{"formula": "Mn₂SbN", "sg": "#187", "xc": "DFT (r2SCAN)", "remark": "not the ground state", "magnetic moment per atom [Bohr magnetons per atom]": 1.97}
{"formula": "WCr₂PtP", "sg": "#123", "xc": "DFT (LDA)", "magnetic moment per atom [Bohr magnetons per atom]": 0.00}
{"formula": "LaIrSbO₆", "sg": "#149", "case": "-1.5% biaxial strain parallel to (0001)", "xc": "DFT (PBEsol)", "magnetic moment per atom [Bohr magnetons per atom]": 0.11}
{"formula": "TiAg", "sg": "#221", "xc": "WC", "remark": "doubtful", "magnetic moment per atom [Bohr magnetons per atom]": 0.49}
{"formula": "Mg₂CuF₈", "sg": "#12", "xc": "hybrid DFT (HSE06)", "magnetic moment per atom [Bohr magnetons per atom]": 0.09}
{"formula": "K2MnF4", "sg": "I4/mmm", "xc": "PBEsol+SOC", "magnetic moment per atom [Bohr magnetons per atom]": 0.71}
{"formula": "Li₃CeSb₂", "sg": "#164", "case": "applied [112̄0]–[11̄00] shear of +2.4%", "xc": "DFT (PBEsol)", "magnetic moment per atom [Bohr magnetons per atom]": 0.16}
{"formula": "VPt₂S₂Se₄", "sg": "#156", "case": "ferromagnetic (101̄0) sheets with alternating magnetization", "xc": "rev-vdW-DF2", "magnetic moment per atom [Bohr magnetons per atom]": 0.00}
{"formula": "MnFe2Si", "sg": "Fm-3m", "case": "+3% biaxial strain in the (001) plane, other dimensions held", "xc": "DFT (PBEsol)", "magnetic moment per atom [Bohr magnetons per atom]": 0.75, "measured": "unstrained MnFe2Si (Fm-3m): saturation moment per atom 0.65 μB (magnetization)"}
{"formula": "Cr5Ni", "sg": "Cmmm", "xc": "DFT (PBEsol)", "remark": "doubtful", "magnetic moment per atom [Bohr magnetons per atom]": 0.37}
{"formula": "CdMnTe₂", "sg": "#8", "case": "-2% biaxial strain parallel to (001)", "xc": "DFT (r2SCAN)", "magnetic moment per atom [Bohr magnetons per atom]": 0.00}
{"formula": "UAgGa", "sg": "#194", "xc": "PBEsol+SOC", "magnetic moment per atom [Bohr magnetons per atom]": 0.82}
{"formula": "FeCo₂Ir₂ZnGa₂", "sg": "#99", "xc": "BEEF-vdW", "magnetic moment per atom [Bohr magnetons per atom]": 0.60}
{"formula": "MgMoF6", "sg": "P63/mmc", "xc": "DFT (r2SCAN)", "magnetic moment per atom [Bohr magnetons per atom]": 0.25}
{"formula": "FePd₇", "sg": "#225", "xc": "TM", "magnetic moment per atom [Bohr magnetons per atom]": 0.69}
{"formula": "NpIr₂Si₂", "sg": "#129", "xc": "DFT (r2SCAN)", "remark": "not the ground state", "magnetic moment per atom [Bohr magnetons per atom]": 0.73}
{"formula": "Mn2S3", "sg": "R-3c", "case": "at 3 GPa", "xc": "mBEEF", "magnetic moment per atom [Bohr magnetons per atom]": 0.00}
{"formula": "MnBiO₃", "sg": "#221", "xc": "LDA (VWN)", "magnetic moment per atom [Bohr magnetons per atom]": 0.72, "measured": "MnBiO3 (phase not stated): saturation moment per atom 0.72 μB (bulk, low temperature, per perovskite unit cell)"}
{"formula": "NpCuPO", "sg": "#129", "case": "uniaxial [001] strain of +2.4%, laterally clamped", "xc": "DFT (r2SCAN)", "magnetic moment per atom [Bohr magnetons per atom]": 0.79}
{"formula": "Ti₂FeN", "sg": "#194", "case": "in the Hf₂FeN lattice", "xc": "DFT (r2SCAN)", "magnetic moment per atom [Bohr magnetons per atom]": 0.35}
{"formula": "Ce2Ru2Al2C", "sg": "C2/m", "case": "-1.5% uniaxial strain along [100], other dimensions held", "xc": "HSEsol", "magnetic moment per atom [Bohr magnetons per atom]": 0.29}
{"formula": "Eu₂CuAu₃Pb₄", "sg": "#21", "xc": "BEEF-vdW", "magnetic moment per atom [Bohr magnetons per atom]": 1.41}
{"formula": "Mn₂Zn₂N", "sg": "#123", "xc": "DFT (PBEsol)", "remark": "doubtful", "magnetic moment per atom [Bohr magnetons per atom]": 0.85}
{"formula": "L21 MnCo₂Al", "case": "+0.75% biaxial strain parallel to (001)", "xc": "DFT (PBEsol)", "magnetic moment per atom [Bohr magnetons per atom]": 1.00, "measured": "MnCo2Al (Fm-3m): net moment 1 μB/atom (at 4.2 K, by magnetometry, on a polycrystal)"}